Computed values

| Compound | Space group | Method | Remark | Result | expt. |
|---|---|---|---|---|---|
| zirconium manganese germanide ZrMn6Ge6 | P6/mmm | DFT (r2SCAN) | may be too low, without LO-TO splitting | maximum phonon frequency 354 cm^-1 | - |
| C2 La1 Li1 N4 | P2_1/m | DFT (r2SCAN) | - | maximum phonon frequency 2201 cm^-1; highest zone-centre LO frequency 2201 cm^-1; first moment of the normalized phonon density of states 558 cm^-1; Debye temperature Θ_D based on the mean phonon frequency ⟨ω⟩ 1070 K; maximum phonon gap 690 cm^-1; E_ZPE 103.7 meV per atom | - |
| YScO2Se | P21/m | DFT (r2SCAN) | - | maximum phonon frequency 644 cm^-1; highest zone-centre LO frequency 619 cm^-1; first moment of the normalized phonon density of states 292 cm^-1; Debye temperature Θ_D based on the mean phonon frequency ⟨ω⟩ 560 K; maximum phonon gap 0 cm^-1; E_ZPE 54.3 meV per atom | - |
| sodium cobalt selenide Na2CoSe2 | Ibam | DFT (r2SCAN) | - | maximum phonon frequency 256 cm^-1; highest zone-centre LO frequency 248 cm^-1; first moment of the normalized phonon density of states 138 cm^-1; Debye temperature Θ_D based on the mean phonon frequency ⟨ω⟩ 265 K; maximum phonon gap 0 cm^-1; E_ZPE 25.7 meV per atom | - |
| F1 Gd1 S1 | P4/nmm | DFT (r2SCAN) | - | maximum phonon frequency 420 cm^-1; highest zone-centre LO frequency 412 cm^-1; first moment of the normalized phonon density of states 213 cm^-1; Debye temperature Θ_D based on the mean phonon frequency ⟨ω⟩ 408 K; maximum phonon gap 10 cm^-1; E_ZPE 39.6 meV per atom | - |
| FeB2O4 | P-1 | r2SCAN+U | - | maximum phonon frequency 1224 cm^-1; highest zone-centre LO frequency 1220 cm^-1; first moment of the normalized phonon density of states 598 cm^-1; Debye temperature Θ_D based on the mean phonon frequency ⟨ω⟩ 1146 K; maximum phonon gap 0 cm^-1; E_ZPE 111.1 meV per atom | - |
| AgTeF6 | Fm-3m | DFT (r2SCAN) | may be too low, without LO-TO splitting | maximum phonon frequency 485 cm^-1 | - |
| Sr3OsO6 | P-1 | DFT (r2SCAN) | has imaginary modes; may be too low, without LO-TO splitting | maximum phonon frequency 768 cm^-1 | - |
| rhombohedral CaUO4 | - | DFT (r2SCAN) | - | maximum phonon frequency 757 cm^-1; highest zone-centre LO frequency 757 cm^-1; first moment of the normalized phonon density of states 339 cm^-1; Debye temperature Θ_D based on the mean phonon frequency ⟨ω⟩ 650 K; maximum phonon gap 0 cm^-1; E_ZPE 63.0 meV per atom | - |
| γ-Co2SiO4 | - | r2SCAN+U | - | maximum phonon frequency 949 cm^-1; highest zone-centre LO frequency 933 cm^-1; first moment of the normalized phonon density of states 423 cm^-1; Debye temperature Θ_D based on the mean phonon frequency ⟨ω⟩ 812 K; maximum phonon gap 200 cm^-1; E_ZPE 78.7 meV per atom | Co2SiO4 (Pnma): Debye temperature 548 K (single crystal, from elastic constants, mean sound speed from measured single-crystal elastic constants) |
| barium iridium phosphide BaIr2P2 | I4/mmm | DFT (r2SCAN) | - | maximum phonon frequency 433 cm^-1; first moment of the normalized phonon density of states 190 cm^-1; Debye temperature Θ_D based on the mean phonon frequency ⟨ω⟩ 364 K; maximum phonon gap 121 cm^-1; E_ZPE 35.3 meV per atom; c_v at 298 K 0.195 kJ/(kg K) | Debye temperature 292 K (ThCr2Si2-type tetragonal, ceramic, calorimetric, low-temperature specific heat) |
| barium lanthanum iridium oxide Ba3LaIrO6 | R-3c | DFT (r2SCAN) | - | maximum phonon frequency 533 cm^-1; highest zone-centre LO frequency 533 cm^-1; first moment of the normalized phonon density of states 248 cm^-1; Debye temperature Θ_D based on the mean phonon frequency ⟨ω⟩ 476 K; maximum phonon gap 0 cm^-1; E_ZPE 46.1 meV per atom | - |